Computed values

Formula; Space group; System; Method; Remark; Calculated band gap Eg [eV]; lab value
Hg2Cu4Si2Te5S3; P1; -; r2SCAN0; -; 2.01; -
half-Heusler NiScSb (110) surface; F-43m; 12.8 Å thick film; PBEsol; doubtful: the gap is so narrow that the bands may be crossed or inverted; 0.13; bulk NiScSb (F-43m): band gap = 0.38 eV (Arrhenius fit of resistivity)
KAuBr3; C2/m; (100) surface, 21.5 Å film; r2SCAN; -; 0.73; -
ZnCd3S3Te; Cm; -; HISS; -; 1.55; -
MoV4Ta5; Cm; -; HSE06; -; 0.00; -
CoPd3; C2/m; -; PBEsol+DMFT; -; 0.00; -
Zr4PtCu; I422; (100) surface, 13.3 Å film; HSE06; -; 0.00; -
TiPtSi2; Pmn21; -; HISS+SOC; -; 0.00; -